ordered W0.5Mo0.5S2 (#187), -3% uniaxial deformation along [11-20], cell otherwise fixed by GFN1-xTB (tight binding) (remark: doubtful: it relaxed to a cell whose proportions differ from the given one's by over 8%; without LO-TO splitting) -> highest phonon wavenumber at q = 0 (without LO–TO splitting) 455 cm⁻¹
A15 V3Ir (Pm-3n), +3% uniaxial strain along [001] by DFT (r2SCAN) (remark: without LO-TO splitting) -> highest phonon wavenumber at q = 0 (without LO–TO splitting) 342 cm⁻¹
Sn2GeSi2 (R-3m), +1.6% biaxial strain in the (0001) plane by DFT-PBEsol (remark: without LO-TO splitting) -> highest phonon wavenumber at q = 0 (without LO–TO splitting) 383 cm⁻¹
CuAu-type NbIr, +1.6% biaxial (110) strain at constant perpendicular cell length by DFT-PBEsol (remark: without LO-TO splitting) -> highest phonon wavenumber at q = 0 (without LO–TO splitting) 189 cm⁻¹
Hg2Zn3S5 (R3m) by Stillinger-Weber (force field) (remark: without LO-TO splitting) -> highest phonon wavenumber at q = 0 (without LO–TO splitting) 454 cm⁻¹
Cd3Hg2S4Te (#44), under 4 GPa by PET-MAD-S 1.6 (machine-learned potential) (remark: without LO-TO splitting) -> highest phonon wavenumber at q = 0 (without LO–TO splitting) 300 cm⁻¹
TiTa2Nb3 (P4/mmm), +3% uniaxial strain along [110], other dimensions held by hybrid DFT (HSE06) (remark: without LO-TO splitting) -> highest phonon wavenumber at q = 0 (without LO–TO splitting) 197 cm⁻¹
CuGa3As2Te2 (P-4m2), +1% biaxial strain in the (110) plane by DFT-PBEsol (remark: without LO-TO splitting) -> highest phonon wavenumber at q = 0 (without LO–TO splitting) 251 cm⁻¹
Sr4SbTe2Cl (#139), +2.4% biaxial (100) strain at constant perpendicular cell length by DFT (r2SCAN) (remark: without LO-TO splitting) -> highest phonon wavenumber at q = 0 (without LO–TO splitting) 139 cm⁻¹
Cd2SnPbGe2P2As2 (#1), +1.6% biaxial (100) strain at constant perpendicular cell length by DFT (r2SCAN) (remark: without LO-TO splitting) -> highest phonon wavenumber at q = 0 (without LO–TO splitting) 311 cm⁻¹
ScRuCo2C (#123), +2% biaxial (001) strain at constant perpendicular cell length by hybrid DFT (HSE06) (remark: doubtful; without LO-TO splitting) -> highest phonon wavenumber at q = 0 (without LO–TO splitting) 573 cm⁻¹
tetragonal SrMoO4 by DFT-PBEsol (remark: without LO-TO splitting) -> highest phonon wavenumber at q = 0 (without LO–TO splitting) 887 cm⁻¹; vs experimental value: highest zone-centre phonon = 888 cm⁻¹ (spontaneous Raman)
WNb5C6 (#187) by SevenNet-l3i5 (machine-learned potential) (remark: without LO-TO splitting) -> highest phonon wavenumber at q = 0 (without LO–TO splitting) 709 cm⁻¹
Al4NAs2Sb (#82), in the unit cell of Ga4NAs2Sb by PET-MAD-S 1.6 (machine-learned potential) (remark: without LO-TO splitting) -> highest phonon wavenumber at q = 0 (without LO–TO splitting) 534 cm⁻¹
AlGeO3 (#162) by DFT-PBEsol (remark: without LO-TO splitting) -> highest phonon wavenumber at q = 0 (without LO–TO splitting) 791 cm⁻¹
SrAgO2 (P4/mmm) by DFT (r2SCAN) (remark: without LO-TO splitting) -> highest phonon wavenumber at q = 0 (without LO–TO splitting) 561 cm⁻¹
Mg2EuAs2 (P-3m1), -1.5% biaxial strain in the (0001) plane, other dimensions held by CHGNet 0.3.0 (machine-learned potential) (remark: without LO-TO splitting) -> highest phonon wavenumber at q = 0 (without LO–TO splitting) 242 cm⁻¹
BaCaMo4O8 (#38), +3.6% uniaxial deformation along [001], cell otherwise fixed by PET-OMat-S (machine-learned potential) (remark: doubtful: it relaxed to a cell whose proportions differ from the given one's by over 8%; without LO-TO splitting) -> highest phonon wavenumber at q = 0 (without LO–TO splitting) 557 cm⁻¹
ordered Cs0.5Rb0.5Te (#26), (001) biaxial strain, ε = -1% by hybrid DFT (HSE06) (remark: without LO-TO splitting) -> highest phonon wavenumber at q = 0 (without LO–TO splitting) 178 cm⁻¹
Sc4TiVPt6 (#12) by PET-OMat-S (machine-learned potential) (remark: without LO-TO splitting) -> highest phonon wavenumber at q = 0 (without LO–TO splitting) 278 cm⁻¹
MgYZn4 (#71) by MACE-MPA-0 (machine-learned potential) (remark: without LO-TO splitting) -> highest phonon wavenumber at q = 0 (without LO–TO splitting) 211 cm⁻¹
W2SO5 (P4mm) by DFT-PBEsol (remark: doubtful: it relaxed to a cell whose proportions differ from the given one's by over 8%; without LO-TO splitting) -> highest phonon wavenumber at q = 0 (without LO–TO splitting) 1039 cm⁻¹
CoGeN2 (#194) by WC (remark: without LO-TO splitting) -> highest phonon wavenumber at q = 0 (without LO–TO splitting) 695 cm⁻¹
Ca3AuN (Pm-3m), -1.2% uniaxial strain along [001] by hybrid DFT (HSE06) (remark: without LO-TO splitting) -> highest phonon wavenumber at q = 0 (without LO–TO splitting) 354 cm⁻¹
TiNi5 (#65) by DFT (r2SCAN) (remark: without LO-TO splitting) -> highest phonon wavenumber at q = 0 (without LO–TO splitting) 281 cm⁻¹
LuScTi4Co6 (#139), under 7.5 GPa by MACE-MPA-0 (machine-learned potential) (remark: without LO-TO splitting) -> highest phonon wavenumber at q = 0 (without LO–TO splitting) 307 cm⁻¹
Cs2AuCdI (#129) by PET-OMat-S (machine-learned potential) (remark: without LO-TO splitting) -> highest phonon wavenumber at q = 0 (without LO–TO splitting) 109 cm⁻¹
GeAsSe (Pnna), +1.5% uniaxial strain along [010] by rVV10 (remark: without LO-TO splitting) -> highest phonon wavenumber at q = 0 (without LO–TO splitting) 293 cm⁻¹
ZrTiAg (#107), -1% uniaxial strain parallel to [100] by DFT (r2SCAN) (remark: without LO-TO splitting) -> highest phonon wavenumber at q = 0 (without LO–TO splitting) 249 cm⁻¹
V2CrFe (Fm-3m) by DFT (r2SCAN) (remark: without LO-TO splitting) -> highest phonon wavenumber at q = 0 (without LO–TO splitting) 311 cm⁻¹
CsKAsH (P3m1) by DFT (r2SCAN) (remark: without LO-TO splitting) -> highest phonon wavenumber at q = 0 (without LO–TO splitting) 1976 cm⁻¹
In4NAs3 (#156) by PET-MAD-S 1.6 (machine-learned potential) (remark: without LO-TO splitting) -> highest phonon wavenumber at q = 0 (without LO–TO splitting) 514 cm⁻¹